Simulation summary

MgZn3S2Te2 in Amm2 | PBEsol+D3(BJ) | volume: 23 Å³/atom
Zn2CdMgTe4 in R3m | r2SCAN+D3(BJ) | volume: 31 Å³/atom
ZnAgAu2 in P4/mmm, under an applied pressure of 8 GPa | WC | volume: 15 Å³/atom
Al2Y6C in Fm-3m | SCAN+rVV10 | volume: 25 Å³/atom
InZnLaEu in Imm2 | HSE06 | volume: 30 Å³/atom
SnSrSSe in Pmm2 | LDA | volume: 26 Å³/atom
SrIrGe2 in R-3m, +1.5% biaxial strain in the (0001) plane | r2SCAN | volume: 22 Å³/atom
AlW2Ti in Imm2 | r2SCAN | volume: 16 Å³/atom
rock-salt InP, biaxial ε_∥ = +0.5%, (110) plane | GFN1-xTB (tight binding) | volume: 20 Å³/atom; vs lab value: unstrained InP (F-43m): volume = 25.27 Å³/atom (diffraction)
VAu4 in I4/mmm, +1.5% biaxial strain in the (001) plane | LDA | volume: 16 Å³/atom
2H-WSe2 in P63/mmc, uniaxially strained by -1% along [0001] | rev-vdW-DF2 | volume: 20 Å³/atom; vs lab value: unstrained WSe2 (P63/mmc): volume = 20.15 Å³/atom (diffraction)
AuLaO in P4/nmm | r2SCAN | volume: 21 Å³/atom
AgAuPtY in F222 | PBEsol | volume: 18 Å³/atom
SO3 in P21/c | HSE06+D3(BJ) | volume: 13 Å³/atom; vs lab value: volume = 13.78 Å³/atom (diffraction)
CuAgCaSi2 in F222 | r2SCAN | volume: 18 Å³/atom
AgTi2 in I4/mmm | HISS | volume: 17 Å³/atom
BaCO3 in Ama2 | PBEsol | volume: 16 Å³/atom; vs lab value: BaCO3 (Pnma): volume = 15.19 Å³/atom (diffraction)
ZnY2O4 in Fd-3m | r2SCAN | volume: 14 Å³/atom
HfN in P63/mmc | PET-OMat-S (machine-learned potential) | volume: 12 Å³/atom; vs lab value: HfN (Fm-3m): volume = 11.53 Å³/atom (diffraction)
AlPt2MgBa in I-4m2 | TM | volume: 21 Å³/atom
Ni3Ru3MoNb2W3 in P-1 | r2SCAN+rVV10 | volume: 14 Å³/atom
Pd2SrGeP in I4mm | optB88-vdW | volume: 19 Å³/atom
In2Ga2SbAs3 in P3m1 | SOGGA | volume: 27 Å³/atom
Ni7Ag in Fm-3m | PBEsol | volume: 11 Å³/atom
Ti2WHfC4 in Pmmm | HSE06 | volume: 11 Å³/atom
WRhCu2 in P4/mmm | WC | volume: 13 Å³/atom
Al2Cu in Cmcm | r2SCAN+SOC | volume: 14 Å³/atom; vs lab value: Al2Cu (I4/mcm): volume = 14.96 Å³/atom (diffraction)
AgSr2LiO4 in P4/mmm, uniaxially strained by +1.5% along [001] | HSE06 | volume: 14 Å³/atom
AuZr3 in P4/mmm | r2SCAN | volume: 22 Å³/atom; vs lab value: AuZr3 (Pm-3n): volume = 20.64 Å³/atom (diffraction)
ε-FeSi-type NiSi, biaxial ε_∥ = -3%, (001) plane | AM05 | volume: 11 Å³/atom; vs lab value: unstrained NiSi (Pnma): volume = 12.09 Å³/atom (diffraction)
SnPb3Se4 in C2/m | BEEF-vdW | volume: 30 Å³/atom
Zr3ScO in Pm-3m | r2SCAN | volume: 19 Å³/atom